We ran GW (G0W0 from r2SCAN) on ordered Sr0.5Ca0.5GeN2 (I-4) and found that its calculated band gap is 4.17 eV. When BaTa2V2O11 (R-3m) is calculated with GW (G0W0 from r2SCAN), the calculated band gap is 4.66 eV. Measurements on BaTa2V2O11 (R-3m) find a band gap of 2.36 eV (powder, UV-vis diffuse reflectance). When NaPb2CeTe4 (P2/m) is calculated with r2SCAN+rVV10, the calculated band gap is 0.92 eV. When C17H10FN3O2 (P-1) is calculated with r2SCAN+rVV10, the calculated band gap is 2.43 eV.